Simulation summary

PBEsol predicts that CuPt-ordered In0.5Ga0.5Sb (+2% strain applied along the [11-20] axis) has a volume of 31.9 Å^3/atom. SCAN predicts that AgCd (Pm-3m, cubic) has a N(E) within ~0.2 eV of E_F of 0.239 states/eV per atom and an average Fermi velocity of 16.18 10⁵ m/s. AM05 predicts that lead zirconate titanate 50/50 (P4/mmm, tetragonal) has a harmonic mean of the directional hole effective masses of 0.444 m₀. PBE gives CdCaTe2Se8 (I-4, tetragonal) (at 4 GPa) a N(E) within ~0.4 eV of E_F of 0.460 states/eV per atom. r2SCAN predicts that 211 MAX phase Zr2CAl has a volume of 17.4 Å^3/atom. PBE predicts that RhNiCu (I4mm) has a magnetization M of 0.44 μ_B/atom. rev-vdW-DF2 predicts that moschelite (dimercury diiodide) has a volume of 35.6 Å^3/atom. In experiments on it, the volume is 34.92 Å³/atom (150 K, diffraction). PBE predicts that ScY2LaO6 (P3m1, trigonal) has a volume of 13.8 Å^3/atom. rev-vdW-DF2 gives zirconium(III) nitride (P63/mmc, hexagonal) (+0.5% strain applied along the [0001] axis) (remark: without LO-TO splitting) a highest phonon wavenumber at q = 0 (without LO–TO splitting) of 623 cm⁻¹. HSE06 predicts that a freestanding sheet of MoSSe (remark: doubtful) has a conduction band minimum below the vacuum level of 3.43 eV. LDA gives Si2CO6 (C2, monoclinic) (biaxially strained by -1.5% in the (001) plane, cell otherwise fixed) an average electron effective mass of 0.55 m₀. PBEsol gives LaYO3 (P3m1) a computed bandgap of 3.99 eV. SCAN predicts that ScYN2 (Fd-3m, cubic) has a harmonic mean of the directional hole effective masses of 0.362 m₀. LDA gives ordered Sc0.8Ga0.2N (C2/m, monoclinic) (remark: doubtful: the gap is so narrow that the bands may be inverted) a harmonic mean of the directional hole effective masses of 0.432 m₀. PBE+U predicts that Cr5Y3GeO14 (P3, trigonal) has a largest atomic spin magnetic moment of 2.960 Bohr magnetons. PBE predicts that Co3Mn3AsP2 (P-62m, hexagonal) (+4.5% shear deformation between [1-100] and [11-20]) has a magnetization M of 1.02 μ_B/atom. PBE gives half-Heusler PtHfGe (F-43m, cubic) a harmonic mean of the directional hole effective masses of 0.299 m₀, a shear modulus (VRH average) of 61.01 GPa, a VRH Young's modulus of 161.3 GPa, a second-order elastic constant C11 of 208.4 GPa and a second-order elastic constant C12 of 122.5 GPa. PBE gives ordered W0.5Mo0.5N (P3m1, trigonal) (remark: without LO-TO splitting) a highest phonon wavenumber at q = 0 (without LO–TO splitting) of 706 cm⁻¹. LDA predicts that NiCoMo2Si2 (R-3m, rhombohedral) has a N(E) within ~0.2 eV of E_F of 0.650 states/eV per atom. r²SCAN+D3(BJ) gives zirconium(IV) selenide (I41/amd, tetragonal) a density of 5.257 g/cm3, an average nearest-neighbor distance ⟨d_NN⟩ of 2.659 angstrom, an a-axis lattice constant of 5.319 angstrom, a lattice constant c of 11.13 angstrom and a minimum nearest-neighbour distance for Zr of 2.659 angstrom. Experimentally, ZrSe2 (hexagonal, P-3m1) has a density of 5.48 g/cm³. HSEsol predicts that a sheet of Ge2PBr has a valence band maximum below the vacuum level of 5.75 eV. PBEsol gives Cs4TiSnI12 (R-3m) (remark: doubtful: it includes the strain energy of another functional's geometry) a ΔH_f of -1.24 eV/atom. PBEsol predicts that SnPbCs2I6 (P4/m, tetragonal) has a ΔH_f of -1.17 eV/atom. PBEsol gives Al3BN4 (P-43m, cubic) an average electron effective mass of 0.46 m₀. PBE gives VTiSi4 (F222, orthorhombic) (-3.6% (100) biaxial strain) a longest Ti–X distance (X = first-shell neighbor) of 2.698 angstrom and a strain component in the direction normal to (100) of 1.369 %. r2SCAN gives antiperovskite GaMn3C (NM calculation) a N(E) within ~0.4 eV of E_F of 1.398 states/eV per atom. LDA gives Ir2B3 (C2/m) (+1.5% uniaxial strain along [001]) a computed bandgap of 0.00 eV. rSCAN predicts that ReMoS2Se2 (P3m1, trigonal) has a N(E) within ~0.2 eV of E_F of 0.480 states/eV per atom. PBEsol predicts that Nb2CIn MAX phase has a volume of 15.5 Å^3/atom. PW91 gives MoNb (R-3m, rhombohedral) a ΔH_f of 0.26 eV/atom. LDA gives Sn4Pt3PdTi4 (P-43m, cubic) an average electron effective mass of 1.39 m₀. LDA gives Ga7CCl12 (R-3, rhombohedral) (at 4 GPa) a N(E) within ~0.4 eV of E_F of 0.161 states/eV per atom.